DFT (PBEsol) run on HfZr3S2Se6 [Pm] finished: theoretical gap between the highest occupied and lowest unoccupied levels = 0.173 eV
DFT-LDA run on GeSi5N8 [I-4], point defect V_{N}^× (next to 3 Si), 28-atom cell (remark: doubtful) finished: net μ_spin per cell = 0.333 μB, largest single-site spin moment (m_max) = 0.065 μB
revPBE run on CoCu3 [Pm-3m], (111) surface, 8.2 Å film finished: near-Fermi-level density of states (DOS, window half-width ≈ 0.2 eV) = 0.937 states/eV per atom, spin polarization near the Fermi level = -59.57 %, largest single-site spin moment (m_max) = 1.581 μB
SevenNet-0 (machine-learned potential) run on In3GaO6 [R3] finished: formation energy from the elements = -1.6 eV per atom
DFT (PBE) run on Ca3Hg3As2P [P3], point defect Te_{As} (next to 6 Ca and 3 Hg), 1 in 6 finished: cell parameter a = 7.882 Å, c lattice constant = 4.236 Å, mean dopant–neighbour distance over the 9 closest atoms = 3.304 Å, relative variation of the volume per atom = 3.903 %
WC run on TaReSi4 [C2/m], (100) surface, 11.9 Å film finished: near-Fermi-level density of states (DOS, window half-width ≈ 0.2 eV) = 0.443 states/eV per atom
DFT (PBE) run on Ta3AlC2 MAX phase, point defect Fe_{Al}, 16.7% Fe finished: near-Fermi-level density of states (DOS, window half-width ≈ 0.4 eV) = 0.312 states/eV per atom, spin polarization near the Fermi level = -9.47 %, net μ_spin per cell = 3.57 μB, largest single-site spin moment (m_max) = 2.879 μB
DFT (PBE) run on NiPtGeSi [Pmn21] (remark: doubtful: it includes the strain energy of another functional's geometry) finished: formation energy from the elements = -0.5 eV per atom
DFT (PBEsol) run on L12 Fe3Ge, point defect As_{Ge}, 12.5% As finished: cell parameter a = 3.586 Å, mean dopant–neighbour distance over the 12 closest atoms = 2.541 Å, relative variation of the volume per atom = 0.145 %
DFT (PBEsol) run on NaCl-type thallous bromide finished: volume per atom = 35 A^3/atom [expt.: TlBr (Pm-3m): volume = 31.52 Å³/atom (diffraction)]
rigid-ion Morse (force field) run on Ba4Si3GeO12 [P1] finished: B_0 = 38 GPa
EAM (force field) run on Ni4FePt3 [I4/mmm] finished: arithmetic mean of the Voigt and Reuss shear moduli = 54.01 GPa, Young's modulus (Voigt–Reuss–Hill average) = 148.8 GPa, largest normal-mode wavenumber at the simulation cell's Brillouin-zone center = 264.7 1/cm, ΔH_mix relative to NiFe (P4/mmm) and NiPt (P4/mmm) = -61.28 meV per atom, Poisson's ratio (Voigt–Reuss–Hill average) = 0.377, isotropic aggregate V_P = 4.252 km s⁻¹
DFT (PBE) run on GeSi3C [Cm], (010) surface, 3.5 Å film finished: ionisation energy = 5.1 eV
DFT (r2SCAN) run on rocksalt titanium(III) nitride [Fm-3m], point defect S_{N}, 1 in 16 finished: cell parameter a = 4.293 Å, mean dopant–neighbour distance over the 6 closest atoms = 2.337 Å, relative variation of the volume per atom = 3.843 %
HSE06@PBE run on Si6Sn3GeC2 [P3] finished: theoretical max. energy gap near E_F = 0.975 eV, theoretical gap between the highest occupied and lowest unoccupied levels = 0.975 eV
HSE06@PBE run on InGaS2 [R3m], two-dimensional structure, 3 layers (remark: doubtful) finished: ionisation energy = 6.7 eV